Computed values

Y3MnAlPS6 (space group P1), close pair by evGW0@r²SCAN (remark: not the ground state) => computed max. energy gap near EF 0.891 eV, computed E_gap (HOMO-LUMO) 0.891 eV
Pt7Cu5 (space group C2/m) by PET-OMat-S (machine-learned potential) => compression modulus 197 GPa
pašavaite (Pd3Pb2Te2), neutral B interstitial, 28-atom supercell, referenced to the pure elements by r²SCAN+rVV10 (remark: doubtful: it includes the strain energy of another functional's geometry) => E_f 1.76 eV
HfFeB4 (space group Cmmm) by PBEsol => D(E) averaged from about 0.4 eV below to about 0.4 eV above EF 0.340 states/eV per atom, G_Hill 211.9 GPa, E_VRH 507.5 GPa, Poisson's ratio (Hill) 0.198, polycrystalline longitudinal sound velocity 7.864 km s⁻¹, polycrystalline transverse sound velocity 4.827 km s⁻¹
MoSi2 (space group Pnma), (001) facet, 8.4 Å thick by PBEsol => D(E) averaged from about 0.2 eV below to about 0.2 eV above EF 0.266 states/eV per atom
orthorhombic perovskite LaGaO3, Nb substitutional on La, 1 of 8 replaced by HISS (remark: doubtful) => computed max. energy gap near EF 3.005 eV; vs experiment: undoped LaGaO3 (Pnma): band gap = 4.4 eV
Sc3RhAl3Sn2 (space group P-62m), (10-10) facet, 6.0 Å thick by HSE06 => computed bandgap energy 0.00 eV
Ca2MnBr6 (space group C2/m), freestanding sheet, layer count 2 by HSE06 => conduction band minimum below the vacuum level 2.92 eV
CdHgOSe (space group Pca2_1), (100) facet, 10.0 Å thick by LDA (remark: doubtful: it includes the strain energy of another functional's geometry) => surface energy σ 0.48 J m⁻²
Au3Zn (space group R-3m) by PBEsol => formation enthalpy -0.09 eV/atom
Ca2Pd2Ge (space group C2/c) by r²SCAN => computed bandgap energy 0.00 eV
MgCu2SiS4 (space group Pmn21), Ti substituting for Cu, 1 in 8 by PBEsol => total magnetization of the cell 2.962 μB, largest atomic spin magnetic moment 1.489 μB